Computed values

Q: What does PBE give for NiWO4 in P2/c (+2.4% uniaxial strain along [100], other dimensions held)?
A: The net spin moment is 0.33 Bohr magnetons per atom.

Q: What does PBE give for Mg4STe3 in P-4m2, #115 (+0.75% biaxial strain in the (001) plane)?
A: The mean atomic volume is 31.3 Å^3/atom.

Task: estimate the PW91 result for B2 HfCo.
Answer: electronic DOS in a window of about ±0.2 eV centered on the Fermi energy 0.868 states/eV per atom, Fermi velocity averaged over the Fermi surface 3.735 10⁵ m/s, spin polarization near E_F 1.61 % and maximum spin magnetic moment on a single atom 0.872 Bohr magnetons

Q: What does PBEsol give for the hafnium zirconium tantalum silicide Hf4ZrTa5Si6 in P3, #143 (+1.2% biaxial strain in the (0001) plane)?
A: The unit-cell parameter a is 7.767 angstrom, the c is 5.292 angstrom, the ρ_calc is 11.28 g/cm^3, the mean nearest-neighbour (NN) spacing is 2.661 angstrom, the shortest Ta–X distance (X in the first shell) is 2.641 angstrom and the longest Ta–X distance (X = first-shell neighbor) is 2.916 angstrom.

Q: What does GLLB-SC give for delafossite CuYO2 in R-3m, #166?
A: The calculated minimum direct band gap is 5.346 eV.

Task: estimate the PW91 result for the gallium aluminum arsenide GaAlAs2 in Cm, #8 (+1.6% uniaxial strain along [100]).
Answer: electron band mass 0.07 m0

Task: estimate the PBE+U result for Li2GdIn4 intermetallic in Pnma, #62.
Answer: maximum spin magnetic moment on a single atom 6.970 Bohr magnetons

Q: What does PBE+D3(BJ) give for Bi2Te3 (bismuth(III) telluride) in R-3m, #166 (+1% biaxial strain in the (0001) plane, other dimensions held)?
A: The calculated E_g is 0.22 eV.
Measurements on unstrained Bi2Te3 (rhombohedral tetradymite, R-3m) find a band gap of 0.13 eV (earlier experiments).

Q: What does HSE06@PBE give for the indium gallium aluminum arsenide InGaAlAs3 in Cm, #8 (+0.5% uniaxial strain along [001])?
A: The calculated E_g is 1.26 eV.

Q: What does PBEsol give for Zn5S4Te in I-4m2, #119?
A: The electron band mass is 0.15 m0.

Task: estimate the PBE result for CdZn5O6 in Pmm2 (+0.8% biaxial strain in the (001) plane).
Answer: mean atomic volume 13.1 Å^3/atom

Q: What does PET-OMat-S (machine-learned potential) give for ZrCS in C2/m, #12 (+2% biaxial strain in the (001) plane)?
A: The mean atomic volume is 15.4 Å^3/atom.

Task: estimate the r²SCAN result for the indium copper oxide InCuO in C2/c, #15 (at 8 GPa).
Answer: longest In–X distance (X = first-shell neighbor) 2.369 angstrom and dilatation ΔV/V -13.38 %

Task: estimate the MACE-MPA-0 (machine-learned potential) result for body-centered cubic niobium metal.
Answer: mean atomic volume 18.2 Å^3/atom
In the lab, Nb (Im-3m) shows a volume of 18.07 Å³/atom (diffraction).

Task: estimate the optB88-vdW result for the tungsten molybdenum sulfide WMo3S8 in P-6m2, #187.
Answer: hole eff. mass (directional harmonic avg.) 0.724 m0

Q: What does SevenNet-l3i5 (machine-learned potential) give for Sn2HfRuO6 in P4/mmm?
A: The mean atomic volume is 13.4 Å^3/atom.

Task: estimate the PBE result for Pb2ZrTiO6 (PZT 50/50) in R3m, #160 (remark: doubtful: the cell is unstable against strain in DFT).
Answer: elastic stiffness c11 208.9 GPa, elastic stiffness c12 95.93 GPa, elastic stiffness c13 55.46 GPa, elastic stiffness c33 168.5 GPa and elastic stiffness c44 -4.65 GPa

Q: What does revPBE give for KSrLaWO6 in F-43m, #216 (remark: doubtful)?
A: The electron band mass is 0.72 m0.

Q: What does PET-OMat-S (machine-learned potential) give for RhCuSbAs in P3m1, #156?
A: The arithmetic mean of the Voigt and Reuss shear moduli is 18.29 GPa, the Hill Young's modulus E_H is 51.76 GPa, the elastic stiffness c11 is 129.6 GPa, the elastic stiffness c12 is 91.36 GPa, the elastic stiffness c13 is 76.34 GPa and the elastic stiffness c33 is 171.7 GPa.

Task: estimate the PBEsol result for a free-standing 2D crystal of MoS2 (molybdenum disulphide).
Answer: conduction band minimum below the vacuum level 4.13 eV

Q: What does PBE give for Zn2SnGeO6 in C2/m, #12 (+1% uniaxial strain along [001])?
A: The electron band mass is 0.22 m0.

Task: estimate the PBE+D3(BJ) result for SnPtS2Se2 in P3m1, #156.
Answer: unit-cell parameter a 3.706 angstrom, c 11.07 angstrom, ρ_calc 6.761 g/cm^3 and mean nearest-neighbour (NN) spacing 2.552 angstrom

Q: What does LDA give for the hafnium tin oxide HfSnO4 in P-4m2, #115?
A: The mean atomic volume is 11.0 Å^3/atom.

Task: estimate the r²SCAN result for Ni2TiO4 in Fd-3m (remark: doubtful: it includes the strain energy of another functional's geometry).
Answer: E_f -2.13 eV atom⁻¹